When Cs2 I6 Tl1 Y1 (P2₁/c) is calculated with hybrid DFT (HSE06), the theoretical min. direct gap is 3.85 eV and the theoretical band-gap energy (incl. SOC) is 3.34 eV.

We ran DFT (r2SCAN) on La2O3 (R-3m) and found that its volumetric mass density is 6.59 g/cm^3, its energy relative to competing phases is 28 meV per atom and its crystal binding energy relative to isolated atoms is 6.93 eV per atom. Experimentally, La2O3 (P-3m1) has a cohesive energy of 7.052 eV per atom (heats of formation). Experimentally, La2O3 (hexagonal, P-3m1) has a density of 6.51 g/cm³ (X-ray).

We ran DFT (r2SCAN) on F1 O47 Sn16 Tc1 Zr7 (Cm) and found that its theoretical band gap is 1.23 eV.

When Zn2PtO4 (Cmm2) is calculated with hybrid DFT (HSE06), the theoretical band gap is 2.62 eV.

When Cs1 O2 Sc1 (P6₃/mmc) is calculated with hybrid DFT (HSE06), the theoretical min. direct gap is 4.42 eV.

We ran PBE0 on Dy1 Na2 O6 Re1 (P2₁/c) and found that its volume is 12.6 Å³ per atom.

When the O6 Sb2 Zn1(201) surface (P4₂/mnm) is calculated with DFT (r2SCAN), the E_surf is 1.41 J/m^2.

We ran DFT (r2SCAN) on TlTa2S4 (P21/m) and found that its bulk modulus B_0 is 47 GPa.

When the Cu1 O4 Re1(111) surface (Fd-3m) (on: cation) is calculated with DFT (r2SCAN), the H₂O adsorption energy (ΔE_ads) at a cationic metal or metalloid center is -0.33 eV, the NH₃ adsorption energy (ΔE_ads) at a cationic metal or metalloid center is -0.51 eV and the H₂O adsorption energy minus NH₃ adsorption energy on a metal/metalloid cation is 0.18 eV.

We ran DFT (r2SCAN) on Sc3 Sn3 Zr2 (P6₃/mcm) and found that its volume is 23.3 Å³ per atom.

When the Ca1 O6 Sr2 W1(001) surface (P2₁/c) (against: GaN) is calculated with band alignment (HSE06, as a correction to r2SCAN) (remark: from the mean of two faces 1.3 eV apart; about 1.7 eV more on a face of like energy), the HSE06 hole injection barrier from GaN is -0.23 eV.

We ran DFT (r2SCAN) on a neutral O vacancy in Ir1 O3 (R-3c) and found that its M_tot(with vacancy) − M_tot(pristine) is 0.00 Bohr magnetons.

When Al1 Au2 O2 (P-3m1) is calculated with DFT (r2SCAN), the magnetization M is 0.00 μB per atom.

When O9 Si4 Sr1 (Ama2) is calculated with hybrid DFT (HSE06), the formation energy from the elements is -2.96 eV per atom.

When a neutral Bi vacancy in NaBiS2 (P41212) is calculated with r2SCAN+rVV10, the M_tot(with vacancy) − M_tot(pristine) is 0.00 Bohr magnetons.

When Cu2TaO4 (P-1) is calculated with r2SCAN+U+rVV10, the bulk modulus B_0 is 131 GPa.

We ran hybrid DFT (HSE06) on Ca2 F6 Pb1 (P-3m1) and found that its theoretical band gap is 6.09 eV.

When Ge1 Mg6 O8 (Cmmm) is calculated with hybrid DFT (HSE06), the volume is 9.8 Å³ per atom.

We ran RPBE on the La2 Os3 Rh1(0001) surface (P6₃/mmc) (slab: large) and found that its DFT (RPBE) adsorption energy for N* is -0.44 eV, its DFT (RPBE) adsorption energy for O* is -0.72 eV and its ΔE_N* − ΔE_O* (RPBE) is 0.29 eV.

We ran a calculation of effective masses (r2SCAN on HSE06's structure, without spin-orbit coupling) on As1 Bi1 O4 (I4₁/amd) and found that its electron density-of-states effective mass is 4.24 m_e, its m*_DOS,h is 3.50 m_e, its average hole effective mass is 0.98 m_e, its smallest vertical gap to the next band up among states near the conduction band edge is 0.00 eV, its electron effective mass in the lightest direction is 1.16 m_e and its electron effective mass in the heaviest direction is 2.02 m_e.

When Bi2 Mg8 Te5 (P3m1) is calculated with r2SCAN+rVV10, the volume is 32.9 Å³ per atom.

We ran DFT (r2SCAN) on Co1 Ni4 Sc4 Si1 (P4/m) and found that its bulk modulus B_0 is 120 GPa.

When Ag2 Hg1 Sn1 Te4 (P-42m) is calculated with DFT-PBEsol, the magnetization M is 0.00 μB per atom.

We ran DFT (r2SCAN) on Cu2 O4 Ti1 Zn1 (P2/m) and found that its magnetization M is 0.00 μB per atom.

We ran DFT-PBEsol on C56 La9 (C2/m) and found that its volumetric mass density is 4.05 g/cm^3, its energy relative to competing phases is 25 meV per atom and its N(E_F) is 0.25 per eV per atom.

We ran DFT (r2SCAN) on Bi1 Ga1 O4 (Cmmm) and found that its volume is 11.8 Å³ per atom.

We ran DFT (r2SCAN) on the (010) surface of Li2ZnSnSe2S2 (Pc) and found that its E_vac − E_VBM is 6.20 eV.

We ran DFT (r2SCAN) on B2 Ho1 Ni2 (C2/c) and found that its volume is 11.8 Å³ per atom. Measurements on B2 Ho1 Ni2 (C2/c) find a volume of 12.08 Å³/atom (diffraction).

When N8 Sc5 Ta2 (Cmcm) is calculated with DFT (r2SCAN), the formation energy from the elements is -1.88 eV per atom.

We ran DFT (r2SCAN) on C3 Hf1 Zr3 (Pm-3m) and found that its G is 136 GPa and its Young's modulus E is 333 GPa.

We ran DFT (r2SCAN) on the Be4 Ge19 Sr4(100) surface (I-43m) and found that its E_vac − E_F is 3.97 eV.

When the (001) surface plane of umangite (Cu₃Se₂) (slab: large) is calculated with DFT (r2SCAN), the ΔE_OH* (r2SCAN) is 0.83 eV, the ΔE_COOH* (r2SCAN) is -0.06 eV and the r²SCAN relative adsorption energy ΔΔE_ads(OH − COOH) is 0.89 eV.